DFT results

Compound  Symmetry  Case  Method  Result  observed
PbHgSe2  R-3m  -  PBE  volume 27.1 Å³/atom  -
Ca3LaO12Ta3  R3m, #160  -  PBEsol  hole mass (harmonic mean over directions) 1.347 m_e  -
wurtzite GaN  -  +1.6% biaxial strain in the (11-20) plane  PBEsol  calculated smallest direct gap 1.599 eV  unstrained GaN (wurtzite, P63mc): band gap = 3.4 eV (optical)
AlGaSb2  Cm, #8  -1.6% uniaxial strain along [001]  PET-OMAD-S (machine-learned potential)  energy relative to the unstrained cell 1.414 meV/atom; uniaxial stress, positive in tension -0.962 GPa  -